formula & symmetry & system & lab value & functional & cell volume per atom [Å³/atom] \\
\hline
SiO2 & P6322 & +1.2% biaxial strain in the (10-10) plane & unstrained SiO2 (P3221): volume = 12.56 Å³/atom (diffraction) & SevenNet-0+D3(BJ) (machine-learned potential) & 16.0 \\
orthorhombic InGaAlSb3 & Imm2, no. 44 & (100)-plane biaxial strain: +1% & - & PBE & 32.6 \\
α-tellurium dioxide & P41212, no. 92 & -1.2% [110] uniaxial strain & unstrained TeO2 (P41212): volume = 14.70 Å³/atom (diffraction) & PBEsol & 14.2 \\
trigonal Cu2ZnSnO4 & P-3m1, no. 164 & (0001)-plane biaxial strain: -1.6% & - & rigid-ion Morse (force field) & 12.8 \\
orthorhombic Hf2TiVN4 & Cmmm, no. 65 & (001)-plane biaxial strain: -1% & - & PBEsol & 10.2 \\
rock salt vanadium mononitride & - & - & volume = 8.79 Å³/atom (diffraction) & LDA & 8.3 \\
tetragonal HfZrN2 & P4mm, no. 99 & - & - & PET-OMat-S (machine-learned potential) & 11.9 \\
hexagonal scandium mononitride (ScN) & P63/mmc, no. 194 & - & ScN (Fm-3m): volume = 11.46 Å³/atom (diffraction) & BLYP & 14.0 \\